Calculated properties

formula; symmetry; case; experiment; functional; remark; result
Fr2RbLuF6; Fm-3m; O substituting for F, 1 in 18; -; hybrid DFT (HSE06); -; "calculated maximum gap around the Fermi energy 3.528 eV; calculated HOMO-LUMO gap 3.528 eV; net spin magnetic moment per cell 1 μ_B; largest single-site spin moment (m_max) 0.885 μ_B"
Zr3TiO8; P-43m; Hf substituting for Ti, 1 in 4; -; HSE12; -; "calculated maximum gap around the Fermi energy 5.835 eV; calculated HOMO-LUMO gap 5.835 eV"
silver dicyanamide; Pnma; -; -; hybrid DFT (HSE06); -; "calculated maximum gap around the Fermi energy 4.615 eV; calculated HOMO-LUMO gap 4.615 eV"
CuIn3As2Te2; P-4m2; manganese replacing copper (Mn_{Cu}), 1 in every 4 substituted; -; HISS; doubtful: the moment doesn't fit the electron count, so bands are partly filled on this k-mesh; "calculated maximum gap around the Fermi energy 0.800 eV; calculated HOMO-LUMO gap 0.000 eV; net spin magnetic moment per cell 4.75 μ_B; largest single-site spin moment (m_max) 4.653 μ_B"
NaAlP2S6; Fdd2; -; -; r2SCAN+D3(BJ)-ATM; -; "calculated maximum gap around the Fermi energy 3.048 eV; calculated HOMO-LUMO gap 3.048 eV"
In3Ga3Al2P8; Pmm2; neutral antisite aluminum on the indium sublattice (Al_{In}) (site 2 of 2), cell size N_atoms = 64; -; hybrid DFT (HSE06); -; "calculated maximum gap around the Fermi energy 2.226 eV; calculated HOMO-LUMO gap 2.226 eV"
SnGe8Si3; C2; -; -; hybrid DFT (HSE06); -; "calculated maximum gap around the Fermi energy 0.838 eV; calculated HOMO-LUMO gap 0.838 eV"
HfZrO4; I41md; Sc substituting for Hf, 1 in 4; -; DD-r2SCANH; doubtful: the cells may differ in a second way, such as a distortion that only some of them made, so their differences needn't come from the stated change; "calculated maximum gap around the Fermi energy 3.541 eV; calculated HOMO-LUMO gap 2.435 eV; largest single-site spin moment (m_max) 0.681 μ_B"
SrBi2O6; P-31m; -; optical gap 1.93 eV (diffuse reflectance); r2SCAN50; -; "calculated maximum gap around the Fermi energy 5.579 eV; calculated HOMO-LUMO gap 5.579 eV"
BaNi2Sn2O7; I4/mmm; -; -; DFT (r2SCAN); not the ground state; "calculated maximum gap around the Fermi energy 1.003 eV; calculated HOMO-LUMO gap 1.003 eV"
Pb6SnS3Se4; P1; neutral Pb vacancy (site 2 of 6), 28-atom cell; -; hybrid DFT (HSE06); -; "calculated maximum gap around the Fermi energy 0.784 eV; calculated HOMO-LUMO gap 0.784 eV"
KFeO2; I-42d; Co substituting for Fe, 1 in 8; -; GW (G0W0 from HSE06); -; "calculated maximum gap around the Fermi energy 4.225 eV; calculated HOMO-LUMO gap 4.225 eV"
Sr3Al3Ge2SbO14; P321; -; -; HLE17; -; "calculated maximum gap around the Fermi energy 4.453 eV; calculated HOMO-LUMO gap 4.453 eV"
In2GaP2As; I-4m2; magnesium replacing gallium (Mg_{Ga}), 1 in every 5 substituted; -; DFT-PBEsol; -; "calculated maximum gap around the Fermi energy 0.574 eV; calculated HOMO-LUMO gap 0.000 eV"
Föppl-structure lithium peroxide; -; -; optical gap 3.0 eV (powder, 295 K, UV/Vis diffuse reflectance); DSH; -; "calculated maximum gap around the Fermi energy 7.135 eV; calculated HOMO-LUMO gap 7.135 eV"
GeSi2; I4_1/amd; -; -; hybrid DFT (HSE06); -; "calculated maximum gap around the Fermi energy 1.026 eV; calculated HOMO-LUMO gap 1.026 eV"
NaBiF6; R-3; -; -; DSH; doubtful; calculated maximum gap around the Fermi energy 9.298 eV
TlFeF6; R-3; -; -; TASK; -; "calculated maximum gap around the Fermi energy 2.892 eV; calculated HOMO-LUMO gap 2.892 eV"
SnGe5Si2; Pm; -; -; hybrid DFT (HSE06); -; "calculated maximum gap around the Fermi energy 0.227 eV; calculated HOMO-LUMO gap 0.227 eV"
Cd3SSeTe; Pm; neutral Se-on-S antisite (site 1 of 2), 24-atom cell; -; DFT (r2SCAN); -; "calculated maximum gap around the Fermi energy 0.828 eV; calculated HOMO-LUMO gap 0.828 eV"
Cd3Zn3SeTe5; P1; -; -; r2SCAN+D3(BJ)-ATM+SOC; -; "calculated maximum gap around the Fermi energy 0.564 eV; calculated HOMO-LUMO gap 0.564 eV"
stannite-type copper zinc tin sulfide; -; -; -; hybrid DFT (HSE06); -; "calculated maximum gap around the Fermi energy 1.271 eV; calculated HOMO-LUMO gap 1.271 eV"
ScAgTe2; P-42_1m; neutral vacant silver site (Va_{Ag}), cell size N_atoms = 32; -; r2SCAN-L; -; "calculated maximum gap around the Fermi energy 0.542 eV; calculated HOMO-LUMO gap 0.000 eV"
Hf2ZrNi4Sb4; I-42m; -; -; hybrid DFT (HSE06); -; "calculated maximum gap around the Fermi energy 0.868 eV; calculated HOMO-LUMO gap 0.868 eV"